Crystal & Symmetry & System & observed & Method & Remark & Result \\
\hline
ZnHg4Se5 & I-4m2 & - & - & DFT-PBEsol & - & elastic constant C44 24.13 GPa; Poisson's ratio (Hill) 0.364; isotropic aggregate V_P 3.140 km s⁻¹; polycrystalline shear wave velocity 1.453 km s⁻¹; Debye temperature derived from elastic moduli 161.6 K \\
orthorhombic InSb & Cmcm, No. 63 & +2.4% biaxial strain in the (010) plane & unstrained InSb (F-43m): volume = 33.85 Å³/atom (diffraction) & SevenNet-0 (machine-learned potential) & doubtful & mean atomic volume 31.1 Å³ per atom \\
Bi2Sb2S3Se3 & R3m & - & - & DFT-r2SCAN & - & average electron effective mass 0.22 m0 \\
rhombohedral CaZnAsI & R-3m, No. 166 & - & - & HSE06+D3 & - & mean atomic volume 27.8 Å³ per atom \\
orthorhombic W2S3Se & Imm2, No. 44 & on the lattice of Sn2S3Se & - & DFT-HSE06 & doubtful: this method may have relaxed the cell to another structure than the given one & calculated minimum direct band gap 0.731 eV \\
hexagonal AgAuAl2O4 & P-6m2, No. 187 & - & - & DFT-r2SCAN & - & calculated electronic band gap 0.76 eV \\
Ta2RuN & P-6m2 & - & - & PET-OMat-S (machine-learned potential) & without LO-TO splitting & highest Γ-point phonon frequency 503 cm-1 \\
orthorhombic V4C3 & Cmmm, No. 65 & - & - & vdW-DF3-opt1 & - & mean atomic volume 9.8 Å³ per atom \\
A15 V3Au & - & - & - & r2SCAN+SOC & doubtful: the average over energy may be far from the value at the Fermi level itself, and can even change the other way & D(E) averaged from about 0.2 eV below to about 0.2 eV above E_F 1.621 states/eV per atom \\
tetragonal Cu2IrZn & P4/mmm, No. 123 & - & - & r2SCAN+SOC & - & D(E) averaged from about 0.2 eV below to about 0.2 eV above E_F 0.468 states/eV per atom; average Fermi velocity 5.010 10⁵ m/s \\
orthorhombic Al3BP2As2 & Pmm2, No. 25 & - & - & DFT-PBEsol & - & isotropic aggregate V_P 6.904 km s⁻¹; polycrystalline shear wave velocity 3.891 km s⁻¹; Debye temperature derived from elastic moduli 481.1 K \\
orthorhombic Ga4PAsSb2 & Pmm2, No. 25 & - & - & DFT (LDA) & doubtful: the gap is so narrow that the bands may be inverted & orientationally averaged effective hole mass (harmonic average) 0.049 m0 \\
hexagonal KInO2 & P6_3/mmc, No. 194 & - & - & DFT (LDA) & - & static ε_r 9.8 \\
MgHf2Ir & Fm-3m & - & - & DFT-PBEsol & without LO-TO splitting & highest Γ-point phonon frequency 298 cm-1 \\
CaMg2P2 & P-3m1 & - & - & PET-MAD-S 1.6 (machine-learned potential) & - & mean atomic volume 21.5 Å³ per atom \\
tetragonal La2ScSnN & P4/mmm, No. 123 & - & - & PET-OMAD-S (machine-learned potential) & without LO-TO splitting & highest Γ-point phonon frequency 358 cm-1 \\
tetragonal ScNb2Mn3 & P4/mmm, No. 123 & at 2 GPa & - & MACE-MPA-0 (machine-learned potential) & - & lowest Γ-point phonon frequency excluding acoustic modes (imaginary reported as negative) 87.23 cm-1 \\
monoclinic Sc2CuAgSe4 & Cm, No. 8 & - & - & DFT-PBEsol & - & calculated electronic band gap 0.72 eV \\
tetragonal Mg2GeO4 & I-42d, No. 122 & - & - & r2SCAN+D3(BJ)-ATM & - & average electron effective mass 0.37 m0 \\
antiperovskite Mn4N & - & at 12 GPa & Mn4N (Pm-3m) at ambient pressure: density = 6.789 g/cm³ (X-ray density); Mn4N (perovskite, Pm-3m) at ambient pressure: a = 3.857 Å & DFT-r2SCAN & - & lattice parameter a 3.843 Å; density ρ 6.838 g/cm³; mean nearest-neighbour distance 2.081 Å; shortest Mn–X distance (X in the first shell) 1.922 Å; first-shell Mn bond distance (max.) 2.718 Å; relative volume change -10.22 % \\
orthorhombic GaB3N2P2 & Imm2, No. 44 & - & - & r2SCAN+D3(BJ) & - & average electron effective mass 0.59 m0 \\
monoclinic Hf3TiO8 & C2/m, No. 12 & - & - & DFT-HSE06 & - & calculated electronic band gap 4.19 eV \\
orthorhombic Ga2Sc2BN5 & Imm2, No. 44 & - & - & DFT-r2SCAN & - & calculated minimum direct band gap 2.272 eV \\
rhombohedral PtN2O2 & R-3m, No. 166 & - & - & MACE-MPA-0+D3(BJ) (machine-learned potential) & - & formation energy per atom -0.37 eV per atom \\